Computed values

Q: What does DFT (PBEsol) give for VMo2Re [Fm-3m]?
A: The electrical resistivity at 300 K is 8.4 μΩ·cm.

Task: estimate the DD-r²SCANH with spin-orbit coupling result for monoclinic Ba<sub>2</sub>BiSbO<sub>6</sub>.
Answer: theoretical electronic band gap 3.22 eV

Q: What does r2SCAN meta-GGA give for Rh2ZnIn [Fm-3m]?
A: The line resistivity at 8 nm linewidth and 300 K (square cross-section, r2SCAN) is 21.8 μΩ·cm.

Task: estimate the r2SCAN meta-GGA result for Lu<sub>3</sub>In<sub>2</sub>Ga<sub>7</sub>O<sub>18</sub> [No. 8].
Answer: volumetric mass density 6.88 g/cm³ and atomization energy per atom 5.42 eV per atom

Task: estimate the r2SCAN meta-GGA result for GaCr<sub>3</sub>S<sub>6</sub> [No. 146].
Answer: largest atomic magnetic moment 2.77 Bohr magnetons, magnetic polarization J 0.60 T and ferromagnetic stabilization energy relative to the lowest competing magnetic order 20 meV per magnetic atom

Task: estimate the r2SCAN meta-GGA result for NbMo [Pm-3m].
Answer: mean atomic volume 16.7 Å3/atom

Q: What does linear response in PBEsol give for Lu<sub>2</sub>ScIr<sub>3</sub> [No. 164]?
A: The electron-phonon mass enhancement parameter λ is 0.06.

Q: What does linear response in PBEsol give for Ti4Mo2ZnGe [P4/mmm]?
A: The electron-phonon mass enhancement parameter λ is 0.29.

Q: What does r²SCAN+rVV10 give for K<sub>3</sub>Al<sub>2</sub>As<sub>3</sub> [No. 11]?
A: The principal EFG component V<sub>zz</sub> at As is -8.96 10²¹ V/m², the arsenic quadrupole asymmetry parameter is 0.10, the ⁷⁵As nuclear quadrupole resonance (NQR) frequency is 33.75 MHz and the ⁷⁵As quadrupole coupling constant is 67.39 MHz.

Task: estimate the r²SCAN+rVV10 result for Tl<sub>3</sub>(CO<sub>3</sub>)F [No. 160].
Answer: net spin moment 0.00 μB per atom

Task: estimate the r2SCAN meta-GGA result for fergusonite lanthanum niobate.
Answer: theoretical electronic band gap 4.33 eV
In the lab, it shows a band gap of 4.35 eV (monoclinic fergusonite, powder, UV-vis diffuse reflectance).

Q: What does BEEF-vdW give for SrSn<sub>4</sub> [No. 63] (compare: mixture)?
A: The DFT formation energy E<sub>form</sub> (BEEF-vdW) is -0.303 eV per atom, the Bayesian error estimate for the energy of formation (BEEF-vdW) is 0.082 eV per atom, the ensemble uncertainty of the reaction energy for formation from the competing phases is 75 meV per atom and the ensemble probability of stability against decomposition into its competing phases is 51 %.

Q: What does r2SCAN meta-GGA give for tetragonal yttrium niobate?
A: The mean atomic volume is 12.4 Å3/atom.
Experiment gives YNbO4 (C2/c) a volume of 12.36 Å³/atom (diffraction).

Q: What does HSE06 hybrid DFT give for dolomite-type BaSn(BO<sub>3</sub>)<sub>2</sub>?
A: The theoretical E<sub>g</sub> (direct) is 6.00 eV.

Q: What does r2SCAN meta-GGA give for LiHgAlF6 [P-31c]?
A: The mean atomic volume is 11.8 Å3/atom.

Q: What does PBEsol with the coupling to phonons give for Li<sub>2</sub>AgPb [No. 225]?
A: The Sommerfeld coefficient is 4.86 mJ/(mol K²).

Task: estimate the phonons alone in PBEsol, at 300 K result for half-Heusler MgNiBi [F-43m].
Answer: electron mean free path at 300 K 11.8 nm

Q: What does the Bethe-Salpeter equation (on r²SCAN's bands, from G0W0's gap) give for Ba<sub>2</sub>PbB<sub>6</sub>O<sub>12</sub> [No. 167]?
A: The theoretical lowest dipole-allowed excitonic transition energy (using the G_0W_0 gap) is 5.74 eV.

Task: estimate the r2SCAN meta-GGA result for SrCd<sub>4</sub>O<sub>5</sub> [No. 87].
Answer: net spin moment 0.00 μB per atom

Task: estimate the r2SCAN meta-GGA result for sodium hafnate [No. 12].
Answer: net spin moment 0.00 μB per atom

Task: estimate the HSE06 hybrid DFT result for CaSnSb<sub>2</sub>Br<sub>4</sub> [No. 11].
Answer: theoretical E<sub>g</sub> (direct) 1.65 eV

Q: What does a learned potential, Reuss's bound at 300 K, on a structure that the potential relaxed and DFT didn't give for MgNi<sub>2</sub>RuB<sub>2</sub> [No. 180]?
A: The Reuss bulk modulus at 300 K from a machine-learning interatomic potential is 186.8 GPa.

Q: What does r²SCAN, static, by perturbation theory give for Li<sub>6</sub>TiSi<sub>2</sub>O<sub>9</sub> [No. 36]?
A: The powder d<sub>eff</sub> in the static limit is 0.81 pm/V and the zero-frequency NLO coefficient d for co-polarized fields, maximized over direction is 1.96 pm/V.

Task: estimate the DD-r²SCANH with spin-orbit coupling result for Zn<sub>2</sub>Mo<sub>3</sub>O<sub>8</sub> [No. 186].
Answer: theoretical electronic band gap 3.16 eV
When it is measured, the band gap is 1.75 eV (polar hexagonal A2Mo3O8 (kamiokite type), single crystal, optical transmittance).